r2SCAN run on YRbSeTe (R3m) finished: theoretical lowest direct band-gap energy E_dir = 2.642 eV
DD-r²SCANH run on zinc-blende CdS (F4̄3m), ε_[111] = +0.8%, uniaxial finished: theoretical lowest direct band-gap energy E_dir = 2.594 eV [expt.: unstrained CdS (cubic, F-43m): band gap 2.5 eV (298 K)]
HISS run on AlN (Fm3̄m), (001) in-plane biaxial strain of -3.6% finished: theoretical lowest direct band-gap energy E_dir = 8.653 eV [expt.: AlN (F-43m): smallest direct gap 5.93 eV (film, spectroscopic ellipsometry)]
GW (G₀W₀@r²SCAN) run on ZnMgTe₂ (Pmc2₁) finished: theoretical lowest direct band-gap energy E_dir = 2.981 eV
r²SCAN50 run on CdSbCl (P2₁/m) finished: theoretical lowest direct band-gap energy E_dir = 3.454 eV
HSE06 run on Al₄P₂AsSb (Amm2), (001) in-plane biaxial strain of +0.75% finished: theoretical lowest direct band-gap energy E_dir = 1.286 eV
TASK run on AgSnGaF6 (P3) finished: theoretical lowest direct band-gap energy E_dir = 5.181 eV
LDA (VWN) run on La₃KCs₂Te₆ (C2/m), using the Cs₂KAc₃Te₆ cell parameters finished: theoretical lowest direct band-gap energy E_dir = 1.904 eV
LDA run on Mg₂STe (P3m1), external pressure of 1 GPa finished: theoretical lowest direct band-gap energy E_dir = 1.525 eV
HSE06+D3(BJ) run on SiSe2 (Ibam), on the lattice of SiS2 finished: theoretical lowest direct band-gap energy E_dir = 2.663 eV
r2SCAN run on Hg₃NBr₃ (Pm) finished: theoretical lowest direct band-gap energy E_dir = 0.619 eV
HSE06 run on Zn₂SrF₆ (P3̄1m), ε_[11̄00] = +1%, uniaxial finished: theoretical lowest direct band-gap energy E_dir = 7.336 eV
B3LYP+SOC run on SnCaNa₂Cl₆ (R3) finished: theoretical lowest direct band-gap energy E_dir = 5.041 eV, Hill-averaged shear modulus GH = 9.86 GPa, VRH-averaged elastic modulus E = 25.95 GPa, elastic stiffness constant C11 = 35.92 GPa, elastic stiffness constant C12 = 17.72 GPa, elastic stiffness constant C13 = 17.86 GPa
HSE06+D3(BJ) run on gamma-InSe, external pressure of 4.5 GPa finished: theoretical lowest direct band-gap energy E_dir = 1.431 eV [expt.: InSe (rhombohedral, R3m) at ambient pressure: smallest direct gap 1.35 eV]
PBEsol run on SrBi2O6 (P-31m), at 3 GPa finished: theoretical lowest direct band-gap energy E_dir = 1.671 eV
r²SCAN+SOC run on C₅Si₃ (Cm) finished: theoretical lowest direct band-gap energy E_dir = 2.146 eV